Computed values

We ran MACE-MPA-0 (machine-learned potential) on scheelite LuVO4 (-3.6% equibiaxial strain in (110)) and found that its volume per atom is 11.3 Å³ per atom. In experiments on unstrained LuVO4 (I41/amd), the volume is 12.80 Å³/atom (298 K, diffraction).
When CdAs2 (I4122) (+0.8% biaxial strain in the (100) plane) is calculated with PBEsol, the calculated bandgap is 0.19 eV. In experiments on unstrained CdAs2 (I4122), the band gap is 0.99 eV (300 K, optical absorption).
When LaAuCu2 (#63) is calculated with r2SCAN, the calculated bandgap is 0.00 eV.
We ran r2SCAN+D3(BJ) on C16H4F10N4 (#2) (at 1 gigapascals) and found that its volume per atom is 10.0 Å³ per atom. In the lab, C16H4F10N4 (P-1) at ambient pressure shows a volume of 10.82 Å³/atom (100 K, diffraction).
We ran PET-OMat-S (machine-learned potential) on Ti2TaVN2 (#99) (-1% equibiaxial strain in (100)) and found that its E_strain is 2.528 meV per atom and its average in-plane stress (tensile positive) is -3.189 GPa.
When YGeTaO6 (#149) is calculated with HSE06+BSE, the binding energy of the first direct exciton is 0.602 eV, the excitation energy of the lowest-lying bright excitonic state is 4.673 eV, the reflectance R at λ = 589 nm is 13.46 % and the index of refraction at 589 nm is 2.159.
When ZrRuFeSi (#216) is calculated with r2SCAN, the ΔEf is -0.51 eV per atom.
We ran PET-OMAD-S (machine-learned potential) on Ti3C2As (#194) (-3% equibiaxial strain in (10-10)) and found that its volume per atom is 11.5 Å³ per atom.
When double perovskite Cs2NaYBr6 (-0.8% equibiaxial strain in (001)) is calculated with BLYP, the calculated bandgap is 4.04 eV.
When Ga2AlPAs2 (#44) is calculated with GFN1-xTB (tight binding), the volume per atom is 22.8 Å³ per atom.
When B2PAs (#160) (-1.2% equibiaxial strain in (10-10)) is calculated with PBEsol, the static relative permittivity is 9.7.
When AlB6As7 (#146) is calculated with HSE06, the density is 4.956 g/cc, the mean NN distance is 2.090 Å, the lattice parameter along the a axis is 9.169 Å, the lattice parameter c is 8.509 Å and the mean first-shell distance at the As site is 2.085 Å.
When Ti6Si2BC (C2/m) (+2% biaxial strain in the (001) plane) is calculated with LDA, the density of states N(E) averaged over approximately EF ± 0.2 eV is 0.726 states/eV per atom.
When ZrGe (Pnma) (-2.25% biaxial strain in the (001) plane) is calculated with CHGNet 0.3.0 (machine-learned potential), the E_strain is 9.464 meV per atom and the average in-plane stress (tensile positive) is -4.215 GPa.
When Ga5P2As2Sb (#160) is calculated with HSEsol, the calculated direct band gap is 0.488 eV.
When CoCl3 (R-3) is calculated with AK13, the median ħω of optical transitions is 3.997 eV.
We ran GW (G0W0 from PBE) on BaAlGeH (#156) (uniaxial strain ε = +1.5% along [0001]) and found that its calculated direct band gap is 1.561 eV.
We ran HSE06 on Li5NI2 (#71) (using the Li5NBr2 cell parameters) and found that its electron effective mass m* is 0.39 m0.
We ran PET-OMat-S (machine-learned potential) on Li2CdGeTe4 (#121) (remark: without LO-TO splitting) and found that its highest optical phonon frequency at Γ is 325 cm^-1.
When Hf3Ge2SiN8 (#160) is calculated with PBEsol, the density of states N(E) averaged over approximately EF ± 0.4 eV is 0.114 states/eV per atom.
We ran LDA on a sheet of Pt2SSe3 (on the lattice of Ge2SSe3) and found that its calculated direct band gap is 1.413 eV.
When Mg2Hg2SSe3 (P3m1) is calculated with r2SCAN, the bulk elastic modulus is 52 GPa.
When Ta5Mo2 (#12) is calculated with EAM (force field), the shear modulus (VRH average) is 79.41 GPa, the Hill-averaged Young's modulus is 211.2 GPa, the ν (Hill average) is 0.330, the longitudinal wave speed cL in a polycrystal is 4.558 km/s, the isotropic aggregate VS is 2.296 km/s and the Debye characteristic temperature from elastic data is 296.6 K.
We ran HSE06+D3(BJ) on C22H12S2 (#4) and found that its calculated bandgap is 2.13 eV.